[r2SCAN] Sr2NiGe3 in P6/mmm: magnetic moment = 0.00 μB/atom
[an optimally tuned hybrid with spin-orbit coupling] BaAg2SiS4 in I222, No. 23: calculated electronic band gap = 2.48 eV [lab value: BaAg2SiS4 (I-42m): band gap 2.2 eV (powder, diffuse reflectance)]